With HSE06, we obtain for Li₂VF₅ (C2/c) a calculated band gap of 3.75 eV.
With PBEsol, we obtain for ZrCo₂Si₂ (I4/mmm) (compare: elements) a volume in PBEsol of 13.14 Å³ per atom and a formation energy in PBEsol of -0.890 eV per atom.
With r²SCAN with spin-orbit coupling, we obtain for InAsTe (Pnma) a band gap by r2SCAN with spin-orbit coupling of 0.44 eV.
With r²SCAN, harmonic, we obtain for Th₃TlC₂ (P6₃/mmc) a lowest optical phonon at Γ (negative if imaginary) by r2SCAN of 20 cm⁻¹, a highest phonon at Γ without the LO shift by r2SCAN of 396 cm⁻¹, a lowest phonon among the waves that double the cell (negative if imaginary) by r2SCAN of 12 cm⁻¹, a most imaginary phonon (negative, or 0 if there is none) by r2SCAN of 0 cm⁻¹, a top of the phonon spectrum by r2SCAN of 403 cm⁻¹ and a mean phonon frequency by r2SCAN of 172 cm⁻¹.
Calculations on Rb₂CrSe₃ (C2/c) with r2SCAN yield a density of 4.03 g/cm³, an energy above competing phases of 45 meV/atom and a cohesive energy of 3.15 eV/atom.
Calculations on Ca2VO4 (Pbam) with r²SCAN+U yield a bulk modulus of 144 GPa.
With r2SCAN, we obtain for wurtsalt ZnZrN₂ (101̄3) (remark: may be polar) a surface energy of 1.64 J/m².
Calculations on Ca₃LaCr₂Ti₂O₁₂ (P1) with HSE06 yield a formation energy of -3.00 eV per atom.
With r2SCAN, we obtain for NaRhPb₂ (Cmcm) a volume of 23.7 Å³ per atom.
With r2SCAN, we obtain for ThCu₂Sn (P6₃/mmc) a volume of 19.9 Å³ per atom.
With r2SCAN, we obtain for the (110) surface of Y3ZnIn2 (P4/mmm) a work function of 3.67 eV.
With r2SCAN, we obtain for C40 molybdenum disilicide a bulk modulus of 222 GPa. As measured, MoSi2 (tetragonal, I4/mmm) has a bulk modulus of 193.5 GPa (sample density 6.041 g/cm3, about 97% dense).
Calculations on Fe₂Ti₂O₇ (0 1 0) (C2/m) with r²SCAN+U yield a surface energy of 1.00 J/m².
Calculations on MnIn₃ (2 1 1) (P4₂/mnm) with r2SCAN yield a surface energy of 0.71 J/m².
Calculations on y-yttrium disilicate with HSE06 yield a formation energy of -3.37 eV per atom.
With r2SCAN, we obtain for LiDy6S8 (Fm-3m) (remark: 4f moments left out) a net magnetic moment of 0.00 μB per atom.
With r2SCAN, we obtain for Cd₂ZnS₃ (0 1 0) (Imm2) a surface energy of 0.49 J/m².
With DD-r²SCANH with spin-orbit coupling, we obtain for Ba₂AlSbS₅ (Pnma) a calculated band gap of 3.84 eV. Experiment gives it a band gap of 2.57 eV (powder, 295 K, diffuse reflectance).
With r2SCAN, we obtain for Sc₅ZrCo₄ (P4/mmm) a bulk modulus of 90 GPa.
With r2SCAN, we obtain for NdTh₅ (0 0 1) (P4/mmm) a surface energy of 0.91 J/m².
Calculations on TiMnSb (P4/nmm) with PBEsol+DMFT at 600 K with a fixed double counting, paramagnetic yield a paramagnet's gap by DMFT of 0.0 eV, a largest instantaneous local moment along one axis by DMFT of 3.06 μB and a paramagnet's largest lasting local moment along one axis by DMFT of 2.58 μB.
Calculations on sodium hexafluoroarsenate (1 0 0) (Fm3̄m) with r2SCAN yield an ionization potential of 10.16 eV.
Calculations on Al₂Si₂O₇ (C2/c) with r²SCAN+rVV10 yield a net magnetic moment of 0.00 μB per atom.
With r2SCAN, we obtain for Nd₄ZnS₃ (1 0 0) (I4/mmm) a work function of 2.91 eV.
With HSE06, we obtain for Sc₂MoO₄(TeO₃)₂ (P2₁/c) a calculated least direct gap of 4.17 eV and a calculated band gap with spin-orbit coupling of 4.12 eV.
With r2SCAN, we obtain for CdAlSbTe (101̄4) (R3m) a surface energy of 0.58 J/m².
With r2SCAN, we obtain for the (113) surface of Sr2CuO2Se (P4/mmm) a surface energy of 0.82 J/m².
With r²SCANh, we obtain for LiCuO (I4/mmm) a volume of 11.2 Å³ per atom. Measurements on it find a volume of 11.50 Å³/atom (diffraction).
Calculations on the (113) surface of GeSi7 (P1) with r2SCAN (remark: may be polar) yield a surface energy of 1.60 J/m².
Calculations on half-Heusler ZrCoSb with r2SCAN yield a relative energy of the PbFCl-type form of 237 meV per atom.
Calculations on the (114) surface of MnPd5Zn2 (I4/mmm) with r2SCAN yield a surface energy of 1.46 J/m².
With r2SCAN, we obtain for Y₃Au₄Zn₂ (Amm2) a volume of 20.8 Å³ per atom.